Calculations on cubic ordered Mg<sub>0.75</sub>Hg<sub>0.25</sub>S (P-43m) with r2SCAN yield a single-particle level of the hole polaron measured from the VBM of 1.17 eV and a self-trapping energy of the hole polaron of 0.224 eV.

Calculations on the orthorhombic SrV<sub>2</sub>O<sub>5</sub> (031) surface (Pmmn) with r2SCAN+U yield a surface energy per unit area of 0.97 J m-2.

Calculations on monoclinic VS<sub>3</sub> (P2<sub>1</sub>/m) with r2SCAN+rVV10 yield an elongation of the Wulff polyhedron of 2.12, a particle flatness (Wulff model) of 1.8, a percentage area of the main crystallographic form in the equilibrium habit of 50 %, a weighted surface energy of the Wulff shape of 0.32 J m-2 and a ΔE<sub>f</sub> (5 nm particle) of -0.732 eV/atom.

Calculations on orthorhombic Bi<sub>2</sub>O<sub>2</sub>(TeO<sub>3</sub>) (Aem2) with HSE06 yield a calculated E<sub>g</sub> of 3.22 eV. When Bi2O2(TeO3) (Aem2) is measured, the band gap is 3.21 eV.